Computed values

Task: estimate the DFT (r2SCAN) result for rhombohedral CdAl4P4Te [R3m].
Answer: harmonic mean of the directional hole effective masses 0.410 m0

Task: estimate the r²SCAN+SOC result for tetragonal TiNbMn2 [P4/mmm].
Answer: average DOS within approximately ±0.2 eV of the Fermi level 0.555 states/eV per atom, maximum atom-resolved spin moment 0.838 μ_B and largest orbital moment magnitude on any atom 0.013 μ_B

Task: estimate the hybrid DFT (HSE06) result for hexagonal ZrVAs2 [P63mc] (remark: not the ground state).
Answer: theoretical energy gap 0.00 eV

Task: estimate the HISS result for tetragonal MgZr3 [I4/mmm].
Answer: theoretical energy gap 0.00 eV

Task: estimate the vdW-DF3-opt2 result for 1T-PtS2 (remark: doubtful: it relaxed to a cell whose proportions differ from the given one's by over 8%).
Answer: theoretical energy gap 0.12 eV
In experiments on it, the band gap is 0.95 eV.

Q: What does rVV10 give for monoclinic Sn4S5O [Cm]?
A: The E_f is -0.61 eV/atom.

Q: What does DFT (r2SCAN) give for orthorhombic ordered In0.5Ga0.5BN2 [Amm2] (+1.2% uniaxial strain parallel to [010])?
A: The volume is 9.3 Å³/atom.

Q: What does DFT (r2SCAN) give for tetragonal MoIr [P4/mmm]?
A: The K_0 is 335 GPa.

Q: What does DFT (PBEsol) give for rhombohedral ordered Sc0.5Ga0.125Al0.375N [R3m]?
A: The lowest zone-center optical phonon frequency (negative if imaginary) is 82.42 cm-1, the mean phonon thermal conductivity κ_ph at a temperature of 300 K is 9.667 W/m·K, the 300 K lattice thermal conductivity (LTC) transverse to the c axis is 10.47 W/m·K, the lattice thermal conductivity in the c direction at room temperature is 8.050 W/m·K and the average κ_L at room temperature (isotopically pure) is 9.679 W/m·K.

Q: What does evGW0@r²SCAN give for hexagonal ZnTe [P63mc] ((0001) in-plane biaxial strain of -1.2%)?
A: The theoretical energy gap is 2.62 eV.
As measured, ZnTe (P63mc) has a band gap of 2.3 eV (nanostructure, micro-photoluminescence of single nanowires at room temperature).

Task: estimate the N12 result for tetragonal RbScO2 [I-42d].
Answer: E_f -2.62 eV/atom

Q: What does hybrid DFT (HSE06) give for tetragonal Cs2K2OCl2 [I4/mmm]?
A: The mass density is 3.008 g/cm^3, the average nearest-neighbour interatomic distance is 2.893 Å, the a is 5.210 Å and the average of the 9 shortest interatomic distances from the Cl site is 3.603 Å.

Task: estimate the hybrid DFT (HSE06) result for MgCN2 [R-3m] (-0.5% uniaxial strain along [0001]).
Answer: a 3.275 Å, c lattice constant 14.03 Å, mass density 2.458 g/cm^3, average nearest-neighbour interatomic distance 1.465 Å, shortest C nearest-neighbour distance 1.221 Å and maximum first-shell C–neighbour separation r_max 1.221 Å
In experiments on unstrained MgCN2 (R-3m), a = 3.273, c = 14.128 Å (powder X-ray diffraction).

Q: What does r²SCAN+D3(BJ) give for Zr2S3Te [Pm]?
A: The mass density is 4.437 g/cm^3, the average nearest-neighbour interatomic distance is 2.612 Å, the a is 6.264 Å, the unit-cell edge length b is 3.745 Å, the c lattice constant is 6.482 Å and the conventional unit-cell parameter β is 90.69 °.

Q: What does DFT (r2SCAN) give for YCuSnSe2S [Cc] (+1.2% biaxial strain in the (100) plane) (remark: without LO-TO splitting)?
A: The highest-frequency Γ mode without LO–TO splitting is 269 cm-1.

Task: estimate the hybrid DFT (HSE06) result for GaSb [P42/mnm].
Answer: theoretical energy gap 0.71 eV
Measurements on GaSb (sphalerite, F-43m) find a band gap of 0.72 eV.

Task: estimate the LAK result for tetragonal Hf2CN [I41/amd].
Answer: volume 12.2 Å³/atom

Task: estimate the DFT (PBEsol) result for tetragonal ZrNbSi2Sb2 [P4mm].
Answer: volume 18.8 Å³/atom

Task: estimate the MGGAC result for tetragonal MnZnSe2 [P-4m2].
Answer: magnetic moment 0.00 Bohr magnetons per atom

Task: estimate the DFT (r2SCAN) result for Ba2Bi2O2Te3 [C2/m] (remark: without LO-TO splitting).
Answer: highest-frequency Γ mode without LO–TO splitting 509 cm-1

Task: estimate the DFT (PBEsol) result for MgHg2Zn3S6 [P3m1].
Answer: K_0 66 GPa

Q: What does hybrid DFT (HSE06) give for tetragonal Ni4BC [P4/mmm] (remark: without LO-TO splitting)?
A: The highest-frequency Γ mode without LO–TO splitting is 597 cm-1.

Task: estimate the r²SCAN+D3(BJ)-ATM result for K3BO3 [P63/m].
Answer: average ε_∞ 1.986 and direction-averaged n(0) 1.409

Task: estimate the hybrid DFT (HSE06) result for WPtCd [P4/nmm] (-1.5% biaxial strain in the (001) plane).
Answer: theoretical energy gap 0.00 eV

Q: What does PET-OMAD-S (machine-learned potential) give for rhombohedral LaAgGa2 [R-3m]?
A: The E_f is -0.49 eV/atom.

Q: What does PET-OMat-S (machine-learned potential) give for hexagonal LaNi3Cu2 [P6/mmm] (+2.4% (0001) biaxial strain, out-of-plane dimension fixed)?
A: The lowest zone-center optical phonon frequency (negative if imaginary) is 48.50 cm-1.

Q: What does DFT (PBEsol) give for rhombohedral Ba2AgO2F [R-3m]?
A: The single-crystal elastic constant C33 is 54.83 GPa, the single-crystal elastic constant C44 is 11.90 GPa, the isotropic Poisson ratio (VRH) is 0.383, the polycrystalline longitudinal elastic wave velocity v_l is 3.521 km s⁻¹, the polycrystalline transverse sound velocity is 1.536 km s⁻¹ and the Debye temperature from elastic wave velocities is 184.3 K.

Task: estimate the hybrid DFT (HSE06) result for tetragonal CuIn2PSe2 [I-4m2] (pressurized to 4 GPa).
Answer: theoretical minimum vertical band gap 1.030 eV

Task: estimate the r²SCAN+D4 result for rhombohedral KSr2O6I [R-3].
Answer: volume 15.3 Å³/atom

Q: What does SevenNet-l3i5 (machine-learned potential) give for tetragonal ordered Zr0.5Ti0.5Cl2F [I4/mmm]?
A: The E_f is -2.18 eV/atom.

Q: What does DFT (r2SCAN) give for rhombohedral Ba2CaSi6 [R-3]?
A: The average DOS within approximately ±0.4 eV of the Fermi level is 0.201 states/eV per atom and the enthalpy of mixing ΔH_mix from the P-3m1 end members BaSi2 and CaSi2 is 16.21 meV/atom.

Task: estimate the PET-MAD-S 1.6 (machine-learned potential) result for 4H-Ge [P63/mmc] (+2.4% biaxial strain in the (11-20) plane).
Answer: volume 23.9 Å³/atom
As measured, unstrained Ge (Fd-3m) has a volume of 22.63 Å³/atom (298 K, diffraction).